DFT results

According to PBEsol, a 2D form of ordered In0.5Ga0.5Te has a formation energy of -0.26 eV per atom.

At the HSE06 level, AlAsO4 (P3221) shows a calculated smallest direct gap of 5.729 eV.

At the MACE-MPA-0 (machine-learned potential) level, RuRhAl2 (Fm-3m, no. 225) (at the lattice parameters of RuCoAl2) shows a lowest optical phonon at the zone centre (negative if imaginary) of 244.0 cm⁻¹.

According to MACE-MPA-0 (machine-learned potential), rock-salt HfC (Fm-3m) (at 10 GPa) has a volume of 12.2 Å³ per atom.

According to PBEsol, a 2D form of TeMoO6 has a formation energy of -1.27 eV per atom.

According to PBEsol, Cd2ZnTe3 (Imm2, no. 44) (+1.5% strain applied along the [001] axis) has a volume of 32.0 Å³ per atom.

At the PET-MAD-S 1.6 (machine-learned potential) level, WC-type niobium(III) nitride ((0001) biaxial strain, ε = -3%) shows an energy relative to the unstrained cell of 36.34 meV/atom and a mean in-plane stress, positive in tension of -18.39 GPa.

At the PBE level, LaYGa2O6 (R32, no. 155) shows a mean electron effective mass of 0.54 electron masses.

At the PBE level, CdZn5O6 (Cm, no. 8) (+1% strain applied along the [100] axis) shows a mean electron effective mass of 0.09 electron masses.

According to LDA (VWN), Sc5N4P (C2/m, no. 12) (-1% strain applied along the [010] axis) has a density of states within about 0.2 eV of the Fermi level of 0.087 states/eV per atom.

At the mBJ level, ordered Si0.125Ge0.875 (Pmm2, no. 25) (+1% (001) biaxial strain, out-of-plane dimension fixed) shows a calculated smallest direct gap of 0.433 eV.

At the r2SCAN level, alpha-quartz silicon(IV) oxide shows a calculated smallest direct gap of 6.887 eV. When SiO2 (P42/mnm) is measured, the optical gap is 8.75 eV (single crystal, 290 K, optical absorption threshold).

According to RPBE, Ge2Y2Te5 (P-3m1, no. 164) has a hole mass (harmonic mean over directions) of 0.496 m_e.

At the r2SCAN level, LiNiTaO4 (C2) shows a largest spin moment on one atom of 1.710 μB.

According to r2SCAN, GeBi4Te7 (P-3m1) (at 2 GPa) has a mean electron effective mass of 0.07 electron masses. When GeBi4Te7 (P-3m1) is measured, the electron mass is 0.27 m_e (298 K, conductivity mass, strongly degenerate n-type, plasma-edge reflectivity).

According to LDA, layered perovskite KLaTiO4 ((001) biaxial strain, ε = -1.6%) has a hole mass (harmonic mean over directions) of 3.606 m_e.

According to HSEsol, cubic titanium disulphide (at 6 GPa) has a calculated band gap of 0.00 eV. When TiS2 (C6, P-3m1) at ambient pressure is measured, the optical gap is 0.7 eV (298 K, Ti1+xS2, x near 0).

At the r²SCAN+D3(BJ)-ATM level, H2CdO2 (P-3m1, no. 164) (uniaxially strained by -1.5% along [0001], zero transverse strain) shows a lowest optical phonon at the zone centre (negative if imaginary) of 250.8 cm⁻¹, a mean electronic relative permittivity of 3.263, a long-wavelength refractive index (mean over directions) of 1.806 and a birefringence (extraordinary less ordinary index) of -0.157. In experiments on unstrained H2CdO2 (P-3m1), the refractive index is 1.7 (at 589 nm, least principal value).

At the r2SCAN level, IrNiSi (F-43m, no. 216) shows a density of states within about 0.2 eV of the Fermi level of 0.787 states/eV per atom and a mean Fermi velocity of 3.739 10⁵ m/s.

At the r2SCAN level, γ-copper monoiodide shows a hole mass (harmonic mean over directions) of 0.481 m_e. Experimentally, it has a hole mass of 1.4 m_e (γ).

According to r2SCAN, YLuRu6C4 (P6/mmm, no. 191) (+2.25% (0001) biaxial strain, out-of-plane dimension fixed) has a mean distance to the nearest neighbour of 2.286 Å, a shortest distance from Ru to its first shell of neighbours of 2.159 Å and a longest distance from Ru to its first shell of neighbours of 2.176 Å.

At the HSEsol level, Janus SnSSe (P3m1) shows a calculated smallest direct gap of 1.997 eV.

At the WC level, RhCuAl2 (P4/mmm, no. 123) shows a density of states within about 0.2 eV of the Fermi level of 0.296 states/eV per atom and a mean Fermi velocity of 7.172 10⁵ m/s.

At the PBE level, ditantalum pentoxide (Cmmm, no. 65) (remark: doubtful) shows a mean electron effective mass of 0.40 electron masses.